Formula  Symmetry  observed  Functional  Remark  Result
triclinic Cr2Li8O9  #2  -  r²SCAN  the magnetic order is undecided  maximum on-site magnetic moment 0.79 μ_B; net magnetization 0.13 T; energy gain of the FM state over the most stable alternative spin configuration 0.0 meV per magnetic atom
orthorhombic CuBi2TlTe4  #36  -  r2SCAN+rVV10  -  bulk modulus B 31 GPa
tetragonal Bi4RuI2  #87  -  r2SCAN+rVV10  -  atomic volume 34.2 A^3/atom
CaAs  P-62m  volume 26.39 Å³/atom (diffraction)  r²SCAN  -  atomic volume 26.4 A^3/atom
orthorhombic AuLa  #62  -  r²SCAN  -  atomic volume 27.6 A^3/atom
monoclinic Fe2Cs3O3F3  #8  -  r2SCAN+U  -  atomic volume 23.5 A^3/atom
hexagonal ZrCaSe2  #194  -  HSE06  -  theoretical bandgap 0.40 eV
tetragonal Cu3BSe4  #121  -  HSEsol  -  ΔEf -0.21 eV per atom
double perovskite barium manganese tungstate  -  -  HSE06  -  theoretical bandgap 3.32 eV
orthorhombic ThGeTe4  #36  -  r2SCAN+rVV10  -  density ρ 6.69 g cm⁻³; E_compound − E_competing phases 33 meV atom⁻¹; cohesion energy 4.16 eV per atom
BaAlSi  P-6m2  -  r²SCAN  -  shear modulus 41 GPa; Young modulus 97 GPa
rhombohedral Y2LuLi3As4  #166  -  r²SCAN  -  shear modulus 55.7 GPa; Young modulus 132 GPa
cubic BaZrO3  Pm-3m  smallest direct gap 4.89 eV (cubic perovskite, UV-visible transmittance)  r²SCAN  -  theoretical minimum vertical gap between the valence and conduction bands 3.95 eV
titanium(IV) oxide(B)  -  band gap 3.0 eV (TiO2 (B), n-type)  r2SCAN+rVV10  -  theoretical bandgap 3.21 eV
trigonal TlI2  #164  -  r2SCAN+rVV10  -  density ρ 6.56 g cm⁻³; E_compound − E_competing phases 116 meV atom⁻¹; cohesion energy 2.13 eV per atom; N(EF) 0.83 per eV per atom
KFeO3  Pm-3m  -  r²SCAN  -  net magnetic moment μ 0.87 Bohr magnetons per atom
monoclinic MgNaI3  #15  -  diffusion Monte Carlo on cohesion (with LDA's fixed nodes)  -  DMC cohesive energy 2.69 eV per atom
trigonal CdCuLaAs2  #156  -  r2SCAN+rVV10  -  shear modulus 20 GPa; Young modulus 54 GPa
cubic MoH  #216  -  r²SCAN  -  ΔEf 0.17 eV per atom
monoclinic Hg4AsCl4  #12  -  r2SCAN+rVV10  -  density ρ 7.01 g cm⁻³; E_compound − E_competing phases 37 meV atom⁻¹; cohesion energy 1.88 eV per atom
monoclinic AlBiO3  #8  -  r²SCAN  -  r2SCAN electronic dielectric constant 5.23
trigonal Nb4BC4  #156  -  r²SCAN  -  atomic volume 10.5 A^3/atom
rhombohedral tricalcium tungstate  #148  -  r2SCAN+U  -  E_compound − E_competing phases -58 meV atom⁻¹
monoclinic IrCuS4  #14  -  r²SCAN  -  atomic volume 15.8 A^3/atom